DFT results

Formula, Symmetry, Case, Method, Remark, Result, expt.
Zr2MoSi6, C222, -, HSE, doubtful: it includes the strain energy of another functional's geometry, heat of formation -0.5 eV per atom, -
Ti3Ir2NiAl3, P-62m, biaxially strained by +1.5% in the (0001) plane, r²SCAN, -, out-of-plane strain normal to (0001) -1.260 %, -
AlBN2, P-4m2, pressurized to 2.5 GPa, GGA-PBEsol, without LO-TO splitting, highest phonon wavenumber at q = 0 (without LO–TO splitting) 947 cm-1, -
RuRh, I41/amd, -, PET-OMat-S (machine-learned potential), -, heat of formation 0.1 eV per atom, -
LiIrS2, P-3m1, -, r²SCAN, -, heat of formation -0.9 eV per atom, -
YAuAg, Cmcm, -, r²SCAN, -, computed band gap E_g 0.0 eV, -
Mg2CdPt3Zn2, Immm, -, GGA-PBEsol, -, heat of formation -0.6 eV per atom, -
Zr3S2Se4, R3, -, HSE06+D3, without LO-TO splitting, highest phonon wavenumber at q = 0 (without LO–TO splitting) 313 cm-1, -
CrWSb4, I422, -, r²SCAN, -, magnetization M 0.5 μ_B/atom, -
CsSrInCl6, P312, -, HSE06+BSE, -, binding energy of the lowest zero-momentum exciton 2.104 eV; lowest bright exciton energy 3.592 eV; refractive index at 589 nm including excitonic effects 1.719, -
Ga2AlPAs2, P3m1, at 8 GPa, GGA-PBEsol, -, relative volume change -8.328 %, -
Al4BNAs4, R3m, -, PET-OMat-S (machine-learned potential), -, Hill-averaged shear modulus G_H 40.35 GPa; aggregate Young's modulus Y (VRH) 104.2 GPa; stiffness matrix element C11 127.9 GPa; stiffness matrix element C12 57.05 GPa; stiffness matrix element C13 47.65 GPa; stiffness matrix element C33 195.2 GPa, -
Sc2TeS, R3m, -, GGA-PBEsol, "doubtful: the average over energy may be far from the value at the Fermi level itself, and can even change the other way", N(E) within ~0.2 eV of E_F 0.215 states/eV per atom, -
EuMnSbF, Pmmn, pressurized to 3 GPa, HSE, -, magnetization M 0.0 μ_B/atom, -
Hf2NbC3, P-3m1, under uniaxial strain of -0.8% in the [0001] direction, r²SCAN, -, N(E) within ~0.2 eV of E_F 0.247 states/eV per atom; strain energy 1.049 meV atom⁻¹; uniaxial tensile stress (negative in compression) -3.707 GPa, -
SrHOBr, P63mc, -, HSE, -, average volume per atom 20 A^3/atom, -
Nb6C3N, R3, -, GGA-PBEsol, -, stiffness matrix element C33 434.9 GPa; stiffness matrix element C44 120.3 GPa; Poisson's ratio (Hill) 0.303; polycrystalline longitudinal sound velocity 7.472 km s⁻¹; shear sound speed (polycrystalline) 3.974 km s⁻¹; elastic-constant Debye temperature T_D 568.2 K, -
Hf2TiSiO8, I-4m2, at 9 GPa, DD-r2SCANH, -, computed minimum direct band gap 6.704 eV, -
KNa2ZnH5, Immm, biaxially strained by -0.5% in the (001) plane, GGA-PBEsol, -, static dielectric constant 14, -
MgAs2, I4122, -, GGA-PBEsol, -, hole conductivity effective mass (directional harmonic mean) 0.243 m_e; Hill-averaged shear modulus G_H 16.40 GPa; aggregate Young's modulus Y (VRH) 43.45 GPa; stiffness matrix element C11 46.50 GPa; stiffness matrix element C12 37.31 GPa, -
AgAlS2, P3m1, -2.4% biaxial strain in the (11-20) plane, r²SCAN, -, computed minimum direct band gap 2.564 eV, "AgAlS2 (I-42d): band gap 3.19 eV (the energy of the direct band-edge exciton, at 300 K, by thermoreflectance spectroscopy, on a single crystal)"
FeAuF6, R-3, -, GGA-PBEsol, doubtful: two programs disagree under PBEsol, average volume per atom 15 A^3/atom, -
TiNbZn, Imm2, lattice fixed to that of TiNbAl, GGA-PBEsol, -, electrical resistivity at 300 K 31 micro-ohm cm, -
Ca3SnF2, Cmcm, biaxially strained by -0.8% in the (001) plane, r²SCAN, without LO-TO splitting, highest phonon wavenumber at q = 0 (without LO–TO splitting) 408 cm-1, -